Computed values

| compound | space group | case | theory | remark | result | observed |
|---|---|---|---|---|---|---|
| MoWB8 | Pmmn | 2 + 2 superlattice | WC | - | near-Fermi-level density of states (DOS, window half-width ≈ 0.4 eV) 0.103 states/eV per atom | - |
| PtO2 | - | 2D sheet | DFT (LDA) | - | ionization potential 6.99 eV | - |
| GaSe | - | 2D sheet | DFT-HSE06 | - | ionization potential 6.31 eV | - |
| cubic SrTiO3 | - | - | DFT-r2SCAN | - | average electron effective mass 0.60 m_e | electron mass 1.5 mₑ (a cyclotron mass, at a low temperature, by quantum oscillations, on electron-doped single crystals) |
| Sn2Ge2SSe3 | Pm | 4 + 4 superlattice | rev-vdW-DF2 | - | volume per atom 24.9 A^3/atom | - |
| α-Ti | - | - | DFT-PBE | - | volume per atom 17.4 A^3/atom | volume 17.66 Å³/atom (diffraction) |
| InGaAl2O6 | Pm | 2 + 2 superlattice | SevenNet-0 (machine-learned potential) | - | volume per atom 11.1 A^3/atom | - |
| PdPtGeSi | Pm | 2 + 2 superlattice | DFT-PBE | - | mean separation ⟨d⟩ between platinum and its 10 closest neighbors 2.732 Å; mean separation ⟨d⟩ between palladium and its 10 closest neighbors 2.723 Å | - |
| HfTiO4 | Cmmm | 1 + 1 superlattice | GW (G₀W₀@PBE) | - | theoretical energy band gap 3.80 eV | HfTiO4 (orthorhombic, Pbcn): optical gap 3.42 eV (nanostructure, nanocrystalline sputtered film, allowed indirect transition, optical transmission) |
| InTe | - | 2D sheet, two layers, parallel, Te over Te | DFT-r2SCAN | - | ionization potential 5.44 eV | - |
| Zn4S2TeSe | P-4m2 | 1 + 1 superlattice | SevenNet-l3i5 (machine-learned potential) | - | K_0 59 GPa | - |
| SbGaSe2S | - | sheet, two layers, turned 180°, Se over Sb | DFT (LDA) | doubtful | ionization potential 5.31 eV | - |
| Pt2STe | - | sheet, two layers, turned 180°, S over Pt | PBE+D3(BJ) | - | near-Fermi-level density of states (DOS, window half-width ≈ 0.2 eV) 0.541 states/eV per atom; binding energy per unit area between the two layers 0.824 J/m^2 | - |
| PbSe | - | 2D sheet, two layers, turned 180°, Pb over Pb | HSE06@PBE | - | theoretical energy band gap 0.79 eV | - |
| Fe4PdPtNi2 | P4/mmm | 1 + 1 superlattice | DFT-PBEsol | - | D_calc 11.02 g cm⁻³; average nearest-neighbour interatomic distance 2.566 Å; lattice parameter along the a axis 3.629 Å; lattice parameter c 7.351 Å; mean separation ⟨d⟩ between palladium and its 12 closest neighbors 2.576 Å; mean separation ⟨d⟩ between platinum and its 12 closest neighbors 2.577 Å | - |
| MoSeTe | - | 2D sheet, two layers, turned 180°, Se over Te | PBE+D3(BJ) | - | lattice parameter along the a axis 3.389 Å; average nearest-neighbour interatomic distance 2.599 Å; separation of the outermost nuclei along the surface normal 10.76 Å; center-to-center interlayer distance 7.256 Å | - |
| BaSrMn2O6 | P-3m1 | 2 + 2 superlattice | PBE+U | not the ground state | magnetic moment 0.60 μB/atom | - |
| cubic SrSnO3 | Pm-3m | - | DFT-PBE | - | volume per atom 13.8 A^3/atom | SrSnO3 (Pnma): volume 13.13 Å³/atom (diffraction) |
| LuTlPI | - | 2D sheet, two layers, turned 180°, Tl over I | rev-vdW-DF2 | doubtful | electron affinity (EA) 4.01 eV | - |
| anatase HfO2 | I41/amd | - | GW (G₀W₀@PBE) | - | theoretical energy band gap 6.33 eV | HfO2 (monoclinic, P21/c): band gap 5.8 eV |
| NbWRe | Cmmm | 1 + 1 superlattice | DFT (LDA) | doubtful: it includes the strain energy of another functional's geometry | formation enthalpy -0.04 eV per atom | - |
| BaSrHfZrO6 | P4mm | 1 + 1 superlattice | DFT-PBE | - | theoretical energy band gap 3.33 eV | - |
| FePtNi2 | P2/m | - | LAK | - | magnetic moment 1.30 μB/atom | - |
| TaNb3C2N2 | Pmm2 | 2 + 2 superlattice | MACE-MPA-0 (machine-learned potential) | - | formation enthalpy -0.78 eV per atom | - |